rev-vdW-DF2 gives P2Se3 (P-3m1) an arithmetic mean of the Voigt and Reuss shear moduli of 22.97 GPa, a Young's modulus (Voigt–Reuss–Hill average) of 58.26 GPa, an elastic constant C11 of 117.7 GPa, an elastic constant C12 of 30.05 GPa and an elastic constant C13 of 16.84 GPa.
DFT-PBEsol predicts that SnGe6C (P3m1) (+1.5% uniaxial strain along [0001]) (remark: without LO-TO splitting) has a highest optical phonon frequency at Γ of 572 cm^-1.
DFT-PBEsol gives LuAgS2 (No. 5) a hole effective mass (harmonic mean over directions) of 0.590 mₑ, an arithmetic mean of the Voigt and Reuss shear moduli of 27.71 GPa, a Young's modulus (Voigt–Reuss–Hill average) of 74.26 GPa, a Voigt-Reuss-Hill Poisson ratio ν_VRH of 0.340 and a v_L (polycrystal) of 4.022 km/s.
DFT-PBEsol predicts that ruthenium metal (Ru) (No. 166) (remark: without LO-TO splitting) has a highest optical phonon frequency at Γ of 271 cm^-1.
HISS predicts that LuTiNO2 (No. 24) has a volume per atom of 11 Å3/atom.
hybrid DFT (HSE06) gives AuTi2As3 (P-4m2) a bulk modulus B of 129 GPa.
Experimentally, unstrained GeO2 (rutile-type, P42/mnm) has a highest zone-centre phonon of 873 cm⁻¹ (300 K, micro-Raman spectroscopy). DFT-PBEsol gives cristobalite-type germanium oxide (No. 92) (under biaxial strain of -0.5% in the (100) plane) (remark: without LO-TO splitting) a highest optical phonon frequency at Γ of 909 cm^-1.
MACE-MPA-0 (machine-learned potential) predicts that La3Y2LuSb3P3 (Cm) has a lowest Γ-point phonon frequency excluding acoustic modes (imaginary reported as negative) of 70.49 cm^-1.
PET-MAD-S 1.6 (machine-learned potential) predicts that copper germanium selenide (Cu2GeSe3) (No. 36) (remark: without LO-TO splitting) has a highest optical phonon frequency at Γ of 266 cm^-1.
DFT (r2SCAN) gives clinoenstatite-type magnesium metagermanate a mean interatomic distance between magnesium and its 6 nearest neighbouring atoms of 2.095 Å.
Stillinger-Weber (force field) gives CdHg3SSeTe2 (Cm) a volume per atom of 30 Å3/atom.
DFT-PBEsol predicts that SrZnSeO5 (C2/c) (on the lattice of SrZnTeO5) (remark: without LO-TO splitting) has a highest optical phonon frequency at Γ of 616 cm^-1.
hybrid DFT (HSE06) predicts that TaPt2 (Immm) (+1.2% shear strain between [100] and [010]) (remark: without LO-TO splitting) has a highest optical phonon frequency at Γ of 175 cm^-1.
DFT-PBEsol predicts that NiCu2 (No. 139) has a D(E) averaged from about 0.2 eV below to about 0.2 eV above E_F of 0.671 states/eV per atom and a Fermi-surface average of v_F of 4.394 10⁵ m/s.
PET-OMat-S (machine-learned potential) predicts that ScNiSn (No. 186) has an elastic constant C44 of 53.89 GPa, a Voigt-Reuss-Hill Poisson ratio ν_VRH of 0.293, a v_L (polycrystal) of 4.813 km/s, a transverse wave speed c_T in a polycrystalline solid of 2.602 km/s and a θ_D from elastic constants of 327.3 K.
PBEsol+SOC gives Mn2InAl (No. 123) (keeping the Mn2InGa lattice) a D(E) averaged from about 0.2 eV below to about 0.2 eV above E_F of 0.435 states/eV per atom, a maximum local spin moment of 2.450 Bohr magnetons and a maximum absolute site-resolved orbital moment m_orb of 0.022 Bohr magnetons.
hybrid DFT (HSE06) gives SrMgZnN2 (No. 107) a volume per atom of 16 Å3/atom.
optB86b-vdW predicts that SrZrF6 (Cmme) (on the lattice of BaZrF6) has a calculated band-gap energy of 6.3 eV.
DFT-PBEsol gives La3Te2S (No. 164) (at 4 GPa) a volume per atom of 28 Å3/atom.
SevenNet-0 (machine-learned potential) predicts that GaPO2S2 (No. 1) has a bulk modulus B of 23 GPa.
DFT-PBEsol predicts that CsGaSe2 (No. 15) (at 2 GPa) has a volume per atom of 30 Å3/atom.
hybrid DFT (HSE06) predicts that Ti7GaN2 (No. 225) (remark: doubtful: it includes the strain energy of another functional's geometry) has a ΔH_f of -0.9 eV/atom.
Experiment gives In2Te3 (F-43m) a volume of 35.18 Å³/atom (diffraction). SevenNet-0 (machine-learned potential) gives diindium tritelluride (In2Te3) (No. 11) a volume per atom of 37 Å3/atom.
hybrid DFT (HSE06) gives Ca2MnO3 (No. 164) (remark: without LO-TO splitting) a highest optical phonon frequency at Γ of 528 cm^-1.